DFT results

formula	space group	system	method	result	experiment
In$_{2}$Ga$_{4}$NP$_{4}$As	P1	biaxially strained by -1% in the (100) plane	DFT-r2SCAN	ΔE vs. the undeformed cell 2.048 meV/atom; average of the two in-plane principal stresses (tension taken as positive) -1.621 GPa	-
HfRuTe	F-43m	-	DFT-r2SCAN	formation energy per atom -0.7 eV/atom	-
Hf$_{5}$Mg	P4/mmm	-	DFT-r2SCAN	mass density 11.30 g/cc; mean nearest-neighbour distance 3.111 Å; cell parameter a 3.133 Å; c 13.72 Å; average distance from the Mg site to its 12 nearest neighbors 3.225 Å	-
Cu$_{2}$SiS$_{3}$	Imm2	-	DFT (LDA)	calculated smallest direct gap 0.230 eV	Cu2SiS3 (Cc): band gap = 2.56 eV (powder)
CaCuGeSi$_{2}$	I4mm	using the CaPtGeSi$_{2}$ cell parameters	DFT-r2SCAN	ρ$_{ph}$(300 K) in the ab plane 18.56 micro-ohm cm; phonon-limited resistivity along the c axis at 300 K 82.92 micro-ohm cm; electron-phonon mass enhancement parameter λ 0.617; mean free path of electrons at 300 K 8.272 nm	-
CoAl$_{4}$	I4/m	-	DFT-HSE06	calculated E$_{g}$ 0.0 eV	-
Li$_{2}$CdSnS$_{3}$Se	Cm	-	PET-MAD-S 1.6 (machine-learned potential)	formation energy per atom -1.0 eV/atom	-
TiBaN₂	#129	-	DD-r²SCANH	calculated E$_{g}$ 1.7 eV	-
α-Zn$_{2}$V$_{2}$O$_{7}$	C2/c	biaxially strained by +1% in the (001) plane	DFT-r2SCAN	frequency of the lowest Γ-point optical mode (negative values denote imaginary frequencies) 75.07 cm-1; average ε$_{∞}$ 4.106; orientationally averaged refractive index in the long-wavelength limit 2.026	-
In$_{3}$Al$_{2}$N$_{2}$As$_{3}$	R3m	using the In$_{3}$Al$_{2}$N$_{2}$P$_{3}$ cell parameters	DFT-PBEsol	electronic DOS in a window of about ±0.2 eV centered on the Fermi energy 0.070 states/eV per atom	-
L21 VNi$_{2}$Ga	-	-	r²SCAN+SOC	electronic DOS in a window of about ±0.2 eV centered on the Fermi energy 0.767 states/eV per atom	-
BaAg4La	F-43m	-	DFT-PBEsol	intraband plasma frequency ω$_{p}$ (isotropic average) 3.175 eV; direction-averaged resistivity scaling figure of merit (ρ$_{0λ}$) 15.21 10⁻¹⁶ Ω m²; Poisson's ratio (Voigt–Reuss–Hill average) 0.409; longitudinal sound velocity v$_{l}$ (polycrystalline) 3.013 km/s; isotropic aggregate V$_{S}$ 1.183 km/s; Debye temperature (elastic) 139.9 K	-
delafossite CuGaO2	R-3m	at 7.5 GPa	DFT-r2SCAN	frequency of the lowest Γ-point optical mode (negative values denote imaginary frequencies) 131.3 cm-1; average ε$_{∞}$ 5.551; orientationally averaged refractive index in the long-wavelength limit 2.356; Δn (n$_{e}$ − n$_{o}$) -0.335	-
Al3AsSb2	P3m1	-	DFT-r2SCAN	K$_{0}$ 61 GPa	-
In$_{2}$AlSb$_{3}$	Cm	-	MACE-MPA-0 (machine-learned potential)	V/N 34 A^3/atom	-
HfRu$_{3}$B	Pm-3m	-	DFT-HSE06	K$_{0}$ 270 GPa	-